Computed values

Q: What does GGA-PBEsol give for monoclinic Cr$_{3}$Se$_{4}$ (C2/m, monoclinic) (under uniaxial strain of +2% in the [010] direction)?
A: The density of states within about 0.2 eV of the Fermi level is 0.344 states/eV per atom, the spin polarisation near the Fermi level is 80.99 % and the largest spin moment on one atom is 3.244 μB.
Experiment gives unstrained Cr3Se4 (C2/m) an ordered moment of 3 μB (for Cr, 4.2 K, Cr II site).

Q: What does PW91 give for corundum-type V2O3 (R-3c) (remark: doubtful)?
A: The density of states within about 0.2 eV of the Fermi level is 0.319 states/eV per atom and the spin polarisation near the Fermi level is 41.83 %.

Task: estimate the GGA-PBE result for RuNiCu2 (Cm) (+2% biaxial strain in the (100) plane, other dimensions held).
Answer: density of states within about 0.2 eV of the Fermi level 1.182 states/eV per atom, mean Fermi velocity 2.057 10⁵ m/s, spin polarisation near the Fermi level -29.10 %, largest spin moment on one atom 0.358 μB, energy relative to the unstrained cell 12.63 meV/atom and mean in-plane stress, positive in tension 7.844 GPa

Task: estimate the GGA-PBEsol result for Y$_{2}$MoN$_{2}$O$_{2}$ (P$\bar{6}$m2, hexagonal).
Answer: density of states within about 0.2 eV of the Fermi level 0.290 states/eV per atom and largest spin moment on one atom 0.665 μB

Q: What does GGA-PBE give for WRuP$_{2}$ (Pmn2$_{1}$, orthorhombic) (shear strain of +3% between the [100] and [001] directions)?
A: The density of states within about 0.2 eV of the Fermi level is 0.612 states/eV per atom.

Task: estimate the r²SCAN result for HfZrMo$_{2}$N$_{4}$ (Pmm2, orthorhombic) ((001) in-plane biaxial strain of +1%).
Answer: density of states within about 0.2 eV of the Fermi level 0.247 states/eV per atom, energy relative to the unstrained cell 4.120 meV/atom and mean in-plane stress, positive in tension 6.059 GPa

Q: What does GGA-PBEsol give for 4H-copper (P6$_{3}$/mmc, hexagonal)?
A: The density of states within about 0.2 eV of the Fermi level is 0.315 states/eV per atom and the mean Fermi velocity is 10.15 10⁵ m/s.

Q: What does rSCAN give for Bi$_{2}$RuAlO$_{6}$ (R$\bar{3}$, rhombohedral)?
A: The density of states within about 0.2 eV of the Fermi level is 0.402 states/eV per atom, the spin polarisation near the Fermi level is -99.86 % and the largest spin moment on one atom is 0.746 μB.

Task: estimate the LDA result for SnPb$_{2}$SiGe$_{4}$ (Amm2, orthorhombic) (remark: doubtful: the average over energy may be far from the value at the Fermi level itself, and can even change the other way).
Answer: density of states within about 0.2 eV of the Fermi level 0.060 states/eV per atom

Q: What does GGA-PBE give for RuCoCuAl3 (Amm2)?
A: The density of states within about 0.2 eV of the Fermi level is 0.438 states/eV per atom, the spin polarisation near the Fermi level is -5.43 % and the largest spin moment on one atom is 0.445 μB.

Task: estimate the GGA-PBEsol result for ThGe2 (I41/amd) (-2.25% biaxial strain in the (001) plane, other dimensions held).
Answer: density of states within about 0.2 eV of the Fermi level 0.506 states/eV per atom, energy relative to the unstrained cell 16.15 meV/atom and mean in-plane stress, positive in tension -5.586 GPa

Task: estimate the GGA-PBEsol result for BaCoS$_{2}$ (P4/nmm, tetragonal).
Answer: density of states within about 0.2 eV of the Fermi level 0.687 states/eV per atom, spin polarisation near the Fermi level -6.17 % and largest spin moment on one atom 0.096 μB
In experiments on it, the ordered moment is 3 μB (for Co, roughly, by neutron diffraction, on a powder).

Task: estimate the GGA-PBE result for tungsten triselenide (P4/nmm, tetragonal) (remark: doubtful: it relaxed to a cell whose proportions differ from the given one's by over 8%).
Answer: density of states within about 0.2 eV of the Fermi level 0.301 states/eV per atom, elastic constant C11 66.22 GPa, elastic constant C12 40.25 GPa, elastic constant C13 1.33 GPa, elastic constant C33 3.39 GPa and elastic constant C44 -0.75 GPa

Task: estimate the GGA-PBEsol result for Fe$_{2}$PdCu (P3m1, trigonal).
Answer: density of states within about 0.2 eV of the Fermi level 0.926 states/eV per atom, mean Fermi velocity 2.950 10⁵ m/s, spin polarisation near the Fermi level -61.20 % and largest spin moment on one atom 2.686 μB

Q: What does RPBE give for Fe$_{2}$Co$_{4}$PbSi (R$\bar{3}$m, rhombohedral)?
A: The density of states within about 0.2 eV of the Fermi level is 0.624 states/eV per atom, the spin polarisation near the Fermi level is -26.61 % and the largest spin moment on one atom is 2.743 μB.

Q: What does optB86b-vdW give for Ti$_{2}$HfCN$_{2}$ (Imm2, orthorhombic)?
A: The density of states within about 0.2 eV of the Fermi level is 0.368 states/eV per atom.

Q: What does GGA-PBEsol give for rock-salt gallium(II) telluride (at a pressure of 4 GPa)?
A: The density of states within about 0.2 eV of the Fermi level is 0.353 states/eV per atom.

Q: What does PBE+D3(BJ) give for InB$_{3}$N$_{4}$ (P$\bar{6}$m2, hexagonal) (remark: doubtful)?
A: The density of states within about 0.2 eV of the Fermi level is 0.136 states/eV per atom.

Task: estimate the GGA-PBEsol result for TaW$_{5}$Mo$_{2}$ (Pm, monoclinic) ((010) in-plane biaxial strain of -1%).
Answer: density of states within about 0.2 eV of the Fermi level 0.456 states/eV per atom, energy relative to the unstrained cell 5.055 meV/atom and mean in-plane stress, positive in tension -5.109 GPa

Task: estimate the LDA result for In$_{3}$Ga$_{2}$Sb$_{5}$ (R3m, rhombohedral) ((0001) in-plane biaxial strain of -3%).
Answer: density of states within about 0.2 eV of the Fermi level 0.037 states/eV per atom, energy relative to the unstrained cell 18.95 meV/atom and mean in-plane stress, positive in tension -3.379 GPa

Q: What does MS2 give for niobium monocarbide (P6$_{3}$/mmc, hexagonal)?
A: The density of states within about 0.2 eV of the Fermi level is 0.479 states/eV per atom.

Q: What does LDA give for CaMn$_{2}$SbBi (P3m1, trigonal) (under uniaxial strain of +1.6% in the [11$\bar{2}$0] direction) (remark: doubtful)?
A: The density of states within about 0.2 eV of the Fermi level is 0.491 states/eV per atom.

Q: What does r²SCAN give for WCrN2 (P-3m1) (remark: doubtful)?
A: The density of states within about 0.2 eV of the Fermi level is 0.635 states/eV per atom and the mean Fermi velocity is 4.607 10⁵ m/s.

Q: What does GGA-PBE give for Mo5Ni (Cmmm) (at 7.5 GPa)?
A: The density of states within about 0.2 eV of the Fermi level is 0.977 states/eV per atom.